Computed values

r2SCAN predicts that Rh3ReAs4 [Pm, monoclinic] has a volume of 15.7 Å³/atom.

SevenNet-0 (machine-learned potential) predicts that Co6GaAl5 [Cmmm, orthorhombic] (+1% biaxial strain parallel to (001)) has a volume of 11.8 Å³/atom.

MACE-MPA-0 (machine-learned potential) predicts that Bi2CN2O2 [P6_3/mmc, hexagonal] has a shear modulus (Hill average) of 26.51 GPa, a Young's modulus (Hill average) of 73.56 GPa, an elastic constant C11 of 131.4 GPa, an elastic constant C12 of 74.77 GPa, an elastic constant C13 of 97.74 GPa and an elastic constant C33 of 232.9 GPa.

TM gives ZrNb3CrN5 [Imm2] a density of states within about 0.2 eV of the Fermi level of 0.419 states/eV per atom, a spin polarisation near the Fermi level of 0.53 % and a largest spin moment on one atom of 2.228 μB.

MS0 gives Ga2AsTe [P6_3/mmc, hexagonal] (remark: doubtful) a density of states within about 0.2 eV of the Fermi level of 0.386 states/eV per atom.

SevenNet-l3i5 (machine-learned potential) gives Lu2NO [P4/mmm, tetragonal] an energy relative to the R-3m order of 30.96 meV/atom.

r2SCAN gives Co4In3Sn2Sb [P3m1, trigonal] a density of states within about 0.2 eV of the Fermi level of 0.792 states/eV per atom.

mBEEF predicts that Mg4CuGa [I422, tetragonal] (pressure: 8 GPa) has a density of states within about 0.2 eV of the Fermi level of 0.344 states/eV per atom.

vdW-DF-cx gives AuSnSb [F-43m, cubic] a calculated band gap of 0.00 eV.

PET-OMat-S (machine-learned potential) gives Co2MnGa [P4/mmm, tetragonal] (ordering with P4/mmm symmetry, 67% of pairs unlike) a transverse speed of sound in a polycrystal of 3.181 km/s and an elastic Debye temperature of 465.6 K. In experiments on Co2MnGa (L21 full Heusler, Fm-3m), the Debye temperature is 360 K (single crystal, calorimetric, specific heat).

vdW-DF2 predicts that gray elemental selenium (uniaxially strained by +1.5% along [11-20]) has an electron effective mass of 0.20 m_e.

r2SCAN+rVV10 gives Na4SrCO [P-6m2, hexagonal] a density of states within about 0.2 eV of the Fermi level of 0.265 states/eV per atom.

r2SCAN predicts that Ti4Ru5Al [P4/mmm, tetragonal] (under uniaxial strain of +2.4% in the [100] direction, other dimensions fixed) has a density of states within about 0.2 eV of the Fermi level of 0.233 states/eV per atom, an energy relative to the unstrained cell of 10.04 meV/atom and a uniaxial stress, positive in tension of 9.874 GPa.

rVV10 gives CBrAs [R3m, rhombohedral] (-1% biaxial strain parallel to (0001)) (remark: doubtful) an electron effective mass of 0.95 m_e.

PBEsol predicts that YCu2Sn2 [P4/nmm, tetragonal] (-2% biaxial strain parallel to (001)) (remark: doubtful) has an energy relative to the unstrained cell of 6.120 meV/atom.

SOGGA predicts that ordered Ba0.5Sr0.5Zn [R3m, rhombohedral] has a volume of 34.8 Å³/atom.

WC gives Fe5PdNi6 [Immm, orthorhombic] (remark: doubtful: it includes the strain energy of another functional's geometry) a formation energy of -0.05 eV/atom.

PBEsol gives BaSrSbI [R3m, rhombohedral] a hole mass (harmonic mean over directions) of 0.526 m_e, a shear modulus (Hill average) of 13.17 GPa, a Young's modulus (Hill average) of 33.27 GPa, an elastic constant C11 of 44.71 GPa and an elastic constant C12 of 15.03 GPa.

PBEsol predicts that FeNiP [P-62m] has a magnetic moment of 0.39 μB/atom.

AM05 gives Y5AsSe4 [Immm, orthorhombic] (fixed Sc5AsSe4 cell) a density of states within about 0.2 eV of the Fermi level of 0.354 states/eV per atom.

SevenNet-0 (machine-learned potential) gives ScSb (scandium monoantimonide) [P6_3/mmc, hexagonal] (initial structure: NiAs type) a volume of 25.7 Å³/atom. As measured, ScSb (Fm-3m) has a volume of 24.87 Å³/atom (diffraction).

HSE06 predicts that C4H7BrINTe2 [Cc, monoclinic] (remark: doubtful) has an electron effective mass of 3.91 m_e.

HSE06 predicts that Ti3MoAl2 [P-3m1, trigonal] (uniaxially strained by +1.5% along [0001]) has a calculated band gap of 0.00 eV.

MACE-MPA-0 (machine-learned potential) gives Hg3CdS2Se2 [R-3m] a lowest optical phonon at the zone centre (negative if imaginary) of -87.71 cm⁻¹.